Q: What does WC give for ZnInPO (Pmc21)?
A: The density of states within about 0.4 eV of the Fermi level is 0.104 states/eV per atom.

Q: What does LDA give for WZrSe4 (Cm)?
A: The density of states within about 0.4 eV of the Fermi level is 0.562 states/eV per atom.

Task: estimate the SCAN result for NbFeNi2 (P4/mmm).
Answer: density of states within about 0.4 eV of the Fermi level 0.586 states/eV per atom, spin polarisation near the Fermi level -70.48 % and largest spin moment on one atom 1.803 μB

Task: estimate the r2SCAN result for Co2Ru3Os3Sc4 (R-3m) (superlattice with a 1 + 1 repeat).
Answer: density of states within about 0.4 eV of the Fermi level 0.772 states/eV per atom, spin polarisation near the Fermi level -19.83 % and largest spin moment on one atom 1.446 μB

Q: What does r2SCAN give for Ni2Cu2RhTi (P-4m2) (superlattice with a 2 + 2 repeat) (remark: doubtful: the average over energy may be far from the value at the Fermi level itself, and can even change the other way)?
A: The density of states within about 0.4 eV of the Fermi level is 0.835 states/eV per atom.

Task: estimate the LDA result for Co2IrNb (Ama2).
Answer: density of states within about 0.4 eV of the Fermi level 1.024 states/eV per atom and largest spin moment on one atom 0.003 μB

Q: What does PBEsol give for SnCo4U (F-43m)?
A: The density of states within about 0.4 eV of the Fermi level is 1.380 states/eV per atom.

Q: What does MN15-L give for Na2TiCrSe4 (P2/m)?
A: The density of states within about 0.4 eV of the Fermi level is 0.312 states/eV per atom, the spin polarisation near the Fermi level is 100 % and the largest spin moment on one atom is 3.642 μB.

Task: estimate the OFR2 result for Au3GaTe2Se2 (Fmm2) (1 + 1 superlattice).
Answer: density of states within about 0.4 eV of the Fermi level 0.478 states/eV per atom

Task: estimate the LDA result for NiMnSeS (Pmm2) (superlattice with a 1 + 1 repeat).
Answer: density of states within about 0.4 eV of the Fermi level 0.606 states/eV per atom

Task: estimate the OFR2 result for SnAg2As2 (P-3m1).
Answer: density of states within about 0.4 eV of the Fermi level 0.417 states/eV per atom

Q: What does LAK give for C49 zirconium disilicide?
A: The density of states within about 0.4 eV of the Fermi level is 0.248 states/eV per atom.

Task: estimate the r2SCAN result for HfMn2Co2Zn (P-4m2) (2 + 2 superlattice).
Answer: density of states within about 0.4 eV of the Fermi level 0.751 states/eV per atom, spin polarisation near the Fermi level -33.25 % and largest spin moment on one atom 3.098 μB

Task: estimate the r²SCAN+rVV10 result for HfWS4 (Cmm2).
Answer: density of states within about 0.4 eV of the Fermi level 0.486 states/eV per atom

Task: estimate the r2SCAN result for Mo2Ti2Nb3 (R-3m).
Answer: density of states within about 0.4 eV of the Fermi level 1.122 states/eV per atom

Q: What does HSE06 give for Ni3Cu3Ti4 (Cmme) (superlattice with a 2 + 2 repeat)?
A: The density of states within about 0.4 eV of the Fermi level is 0.480 states/eV per atom.

Task: estimate the HSE06 result for Heusler Co2FeSi.
Answer: density of states within about 0.4 eV of the Fermi level 0.111 states/eV per atom, spin polarisation near the Fermi level 99.94 % and largest spin moment on one atom 3.297 μB
Measurements on it find an ordered moment of 2.6 μB (L2_1 full Heusler, for Fe, 300 K, XMCD at L2).

Q: What does r2SCAN give for PtPdZrGe2 (I-4m2)?
A: The density of states within about 0.4 eV of the Fermi level is 0.535 states/eV per atom.

Task: estimate the LDA result for MoNbN2 (P63/mmc).
Answer: density of states within about 0.4 eV of the Fermi level 0.296 states/eV per atom

Q: What does r2SCAN give for GaTi2O (P63/mmc)?
A: The density of states within about 0.4 eV of the Fermi level is 0.611 states/eV per atom.

Task: estimate the v2-sregTM result for Sn2In2AuSb (P2/m) (superlattice with a 1 + 1 repeat).
Answer: density of states within about 0.4 eV of the Fermi level 0.413 states/eV per atom

Q: What does optB88-vdW give for BaGa3Al (I4mm)?
A: The density of states within about 0.4 eV of the Fermi level is 0.299 states/eV per atom.

Task: estimate the OFR2 result for GaAu2 (Pnma) (remark: doubtful: the cells may differ in a second way, such as a distortion that only some of them made, so their differences needn't come from the stated change).
Answer: density of states within about 0.4 eV of the Fermi level 0.267 states/eV per atom

Task: estimate the GAM result for AlNb (I41/amd).
Answer: density of states within about 0.4 eV of the Fermi level 0.370 states/eV per atom

Q: What does r2SCAN give for WVLa2N4 (P4/mmm) (superlattice with a 1 + 1 repeat)?
A: The density of states within about 0.4 eV of the Fermi level is 0.346 states/eV per atom.

Task: estimate the LDA result for Co2SiGe (Pm) (4 + 4 superlattice).
Answer: density of states within about 0.4 eV of the Fermi level 0.629 states/eV per atom

Task: estimate the GAM result for MoPt2Pd2 (C2/m).
Answer: density of states within about 0.4 eV of the Fermi level 0.840 states/eV per atom

Q: What does GAM give for Pd2Pt2W (C2/m)?
A: The density of states within about 0.4 eV of the Fermi level is 0.731 states/eV per atom.

Task: estimate the BEEF-vdW result for TiYGe (P4/nmm).
Answer: density of states within about 0.4 eV of the Fermi level 1.067 states/eV per atom

Q: What does PBEsol give for CdTlAu2Sc4 (P4/mmm) (superlattice with a 1 + 1 repeat)?
A: The density of states within about 0.4 eV of the Fermi level is 0.924 states/eV per atom.

Q: What does PBEsol give for Y2GaSn2 (Immm)?
A: The density of states within about 0.4 eV of the Fermi level is 0.515 states/eV per atom.

Task: estimate the r²SCAN-L result for Sr2InSi (Amm2).
Answer: density of states within about 0.4 eV of the Fermi level 0.400 states/eV per atom